First-principles data

TaNb4N5 (R-3m) was studied in PBE (remark: doubtful: it includes the strain energy of another functional's geometry), where its E$_{f}$ equals -1.0 eV per atom.
ordered WS$_{1.25}$Te$_{0.75}$ (Pm) was studied in r2SCAN, where its theoretical energy band gap equals 0.3 eV.
Within PBEsol, chalcopyrite As$_{2}$CdSi is found to have a wavenumber of the lowest-lying optical phonon at the Brillouin zone centre (negative if imaginary) of 43.98 cm⁻¹.
Within PBEsol, Ga2AlSbAs2 (P3m1) (-3% uniaxial strain along [11-20], other dimensions held) is found to have a ΔE vs. the undeformed cell of 8.147 meV per atom and an applied uniaxial stress (σ > 0 for tension) of -3.578 GPa.
layered Li$_{2}$MnO$_{3}$ (at 3 GPa) was studied in MACE-MPA-0+D3(BJ) (machine-learned potential), where its atomic volume equals 8 Å³/atom. Experiment gives Li2MnO3 (C2/m) at ambient pressure a volume of 8.24 Å³/atom (diffraction).
ordered MgSi$_{0.5}$Ge$_{0.5}$O$_{3}$ (R3) was studied in PET-OMat-S (machine-learned potential), where its arithmetic mean of the Voigt and Reuss shear moduli equals 103.5 GPa, its aggregate Young's modulus Y (VRH) equals 259.4 GPa, its C11 equals 371.8 GPa, its C12 equals 131.6 GPa, its C13 equals 72.41 GPa and its C33 equals 299.4 GPa.
Within PBE, Co$_{16}$Ge$_{7}$V$_{6}$ (Fm$\bar{3}$m) is found to have a maximum local spin moment of 0.000 μ_B.
Mo$_{3}$NbTa (Cm) (+1% uniaxial strain along [010]) was studied in rev-vdW-DF2, where its average DOS within approximately ±0.2 eV of the Fermi level equals 0.547 states/eV per atom, its ΔE vs. the undeformed cell equals 1.731 meV per atom and its applied uniaxial stress (σ > 0 for tension) equals 3.254 GPa.
Within r2SCAN+D3(BJ), AlLaTe$_{3}$ (P3m1) is found to have a wavenumber of the lowest-lying optical phonon at the Brillouin zone centre (negative if imaginary) of 32.13 cm⁻¹.
BeTe$_{5}$Zn$_{4}$ (I$\bar{4}$m2) was studied in PET-OMAD-S (machine-learned potential), where its E$_{f}$ equals -0.4 eV per atom.
Within CHGNet 0.3.0 (machine-learned potential), ordered Hf$_{0.25}$Ti$_{0.75}$O$_{2}$ (C2/m) (+0.75% shear strain between [100] and [010]) is found to have a ΔE vs. the undeformed cell of 0.171 meV per atom and a σ$_{shear}$ of 0.646 GPa.
O$_{2}$PbSn (Pma2) (+1% biaxial strain in the (001) plane) was studied in LAK (remark: doubtful: the k-points may have missed a band edge, or a crossing of bands), where its theoretical minimum direct band gap equals 2.381 eV.